DFT results

Ti3P-type Nb3Si [P42/n] by rev-vdW-DF2 => cell volume per atom 16.9 Å^3/atom; vs measured: volume 16.95 Å³/atom (diffraction)
Ir4Si5 [P21/m] by rev-vdW-DF2 => cell volume per atom 14.7 Å^3/atom
Nb2Al [P42/mnm] by rev-vdW-DF2 => cell volume per atom 17.0 Å^3/atom
Rh2Si [Pnma] by rev-vdW-DF2 => cell volume per atom 13.3 Å^3/atom
B2 RuAl by rev-vdW-DF2 => cell volume per atom 13.4 Å^3/atom; vs measured: volume 13.39 Å³/atom (diffraction)
tetragonal ZnP2 by rev-vdW-DF2 => cell volume per atom 19.9 Å^3/atom; vs measured: volume 19.99 Å³/atom (diffraction)
MoOF4 [P21/c] by rev-vdW-DF2 (remark: has imaginary modes) => cell volume per atom 15.3 Å^3/atom; vs measured: volume 15.25 Å³/atom (diffraction)
Pd9Si2 [Pnma] by rev-vdW-DF2 => cell volume per atom 14.7 Å^3/atom
NiAl [Pm-3m], isostructural with CsCl by DFT (PBEsol) => cell volume per atom 11.7 Å^3/atom; vs measured: volume 11.96 Å³/atom (diffraction)
ε-Ti2N [P42/mnm] by rev-vdW-DF2 => cell volume per atom 12.2 Å^3/atom; vs measured: volume 12.37 Å³/atom (diffraction)
rhombohedral AlF3 by rev-vdW-DF2 => cell volume per atom 10.9 Å^3/atom; vs measured: volume 10.90 Å³/atom (diffraction)
VP4 [C2/c] by rev-vdW-DF2 => cell volume per atom 15.8 Å^3/atom